Cu2ZnSnS4 in I-4 by HSEsol => a 5.384 Å, unit-cell parameter c 10.763 Å; vs measured: a = 5.411, c = 10.831 Å (powder, XRD)
rock-salt hafnium carbide in Fm-3m, no. 225 by revPBE+D3 => a 4.611 Å; vs measured: a = 4.64 Å (powder, X-ray diffraction)
lithium metasilicate (Li2SiO3) in Cmc2_1, no. 36 by AM05 => a 9.426 Å, cell length b 5.415 Å, unit-cell parameter c 4.690 Å; vs measured: a = 9.36, b = 5.395, c = 4.675 Å (diffraction, on the paper's own axes)
LiMgVO4 in Cmcm, no. 63 by r2SCAN+D3 => a 5.597 Å, cell length b 8.533 Å, unit-cell parameter c 6.183 Å; vs measured: a = 5.628, b = 8.612, c = 6.238 Å (293 K, diffraction, on the paper's own axes)
tetragonal magnesium fluoride by PBEsol => a 4.641 Å; vs measured: a = 4.621, c = 3.05 Å (sellaite, rutile type, 291 K, X-ray diffraction)
thorium sesquisulfide (Th2S3) in Pnma, no. 62 by PBEsol => a 10.787 Å, cell length b 3.899 Å, unit-cell parameter c 10.670 Å; vs measured: a = 10.99, b = 3.96, c = 10.85 Å (diffraction, on the paper's own axes)
spinel ZnCr2S4 in Fd-3m by revPBE => a 10.097 Å; vs measured: a = 9.94 Å (H1_1 (spinel type), diffraction)
EuCdGeSe4 in Ama2, no. 40 by r2SCANh => a 10.805 Å, cell length b 10.701 Å, unit-cell parameter c 6.707 Å; vs measured: a = 10.752, b = 10.627, c = 6.674 Å (293 K, X-ray diffraction, on the paper's own axes)
L21 Ni2HfAl by HSEsol => a 6.003 Å; vs measured: a = 6.081 Å (Cu2MnAl type)
B33 ZrNi by optB86b-vdW => a 3.283 Å, cell length b 9.921 Å, unit-cell parameter c 4.037 Å; vs measured: a = 3.262, b = 9.972, c = 4.103 Å (orthorhombic Cmcm, 300 K, powder XRD, on the paper's own axes)
L12-ordered Mn3Ir by BLYP => a 3.746 Å; vs measured: a = 3.77 Å
GdSi in Pnma by PBE => a 8.017 Å, cell length b 3.867 Å, unit-cell parameter c 5.764 Å; vs measured: a = 7.973, b = 3.858, c = 5.753 Å (diffraction, on the paper's own axes)